| Crystal | Space group | measured | Theory | Unit-cell edge length a [Å] | Length of lattice vector b [Å] | c [Å] | Density [g/cm3] | Average nearest-neighbor distance [Å] | Minimum first-shell distance around Si [Å] |
|---|---|---|---|---|---|---|---|---|---|
| C₃H₆Cl₆Si₃ | P1̄ | a = 6.269, b = 8.241, c = 12.869 Å (single crystal, 293 K, single-crystal X-ray diffraction, on the paper's own axes) | r2SCAN+D3(BJ) | 6.227 | 8.161 | 12.65 | 1.859 | 1.541 | 1.851 |